{"formula": "cubic ordered Mg0.25Cd0.75O (210) surface", "sg": "P-43m", "case": "terminated by Cd (out of MgCd) over O, a half-occupied layer of Cd and O, from the bulk band edges", "xc": "hybrid DFT (HSE06)", "ionisation energy [eV]": 6.0}
{"formula": "PtS", "sg": "P42/m", "case": "Pt and S on each other's sites, charge: 0", "xc": "DFT (r2SCAN)", "close anti-site pair energy [eV]": 3.76}
{"formula": "monoclinic Sr3B2S6", "sg": "C2/c", "xc": "DFT (r2SCAN)", "ΔE_f [eV/atom]": -1.6}
{"formula": "hexagonal SrCuSb (10-10) surface", "sg": "P63/mmc", "case": "terminated by Cu (out of CuSb) over Sb (out of CuSb) and 2 Sr", "xc": "r²SCAN+rVV10", "outward relaxation of surface Cu atoms relative to the slab center [Å]": -0.40}
{"formula": "ZrNb3O6", "sg": "R-3", "case": "(11-20) surface, ending in O over O, NbO and NbO", "xc": "DFT (r2SCAN)", "azimuthally averaged tensile surface stress [N/m]": -0.5}
{"formula": "monoclinic Nb2(PO4)3", "sg": "C2/c", "xc": "DFT (r2SCAN)", "volume per atom [Å³/atom]": 14, "observed": "Nb2(PO4)3 (R-3c): volume = 14.21 Å³/atom (diffraction)"}
{"formula": "Pb2MoO5", "sg": "C2/m", "case": "(001) surface, ending in O over Mo, from the bulk band edges", "xc": "DFT (r2SCAN)", "electron affinity (EA) [eV]": 4.2}
{"formula": "In2AsP", "sg": "P-4m2", "case": "interstitial P", "xc": "r²SCAN+rVV10 with HSE06 band edges", "charge-state transition level (+1/0) referenced to the VBM [eV]": 0.66, "charge-state transition level (+1/0) under the CBM [eV]": 0.22}